As measured, TiBaS3 (P63/mmc) has a volume of 22.92 Å³/atom (diffraction). When hexagonal TiBaS3 in P63/mmc is calculated with PBE, the atomic volume is 23.3 Å3/atom.